Calculated properties

We ran rigid-ion Morse (force field) on ZnSiO$_{3}$ (zinc metasilicate) (No. 155) (remark: without LO-TO splitting) and found that its top zone-centre optical mode is 920 cm^-1. When Li3BiTe3 (R3c) is calculated with PET-MAD-S 1.6+D3(BJ) (machine-learned potential) (remark: without LO-TO splitting), the top zone-centre optical mode is 361 cm^-1. We ran LDA on WMoS$_{4}$ (No. 187) (remark: without LO-TO splitting) and found that its top zone-centre optical mode is 472 cm^-1. In experiments on unstrained CaCN2 (R-3m), the highest zone-centre phonon is 2031 cm⁻¹ (powder, IR absorption). We ran GGA-PBE on CaCN$_{2}$ (calcium cyanamide) (No. 166) (+1.5% shear strain between [0001] and [1-100]) (remark: without LO-TO splitting) and found that its top zone-centre optical mode is 2050 cm^-1.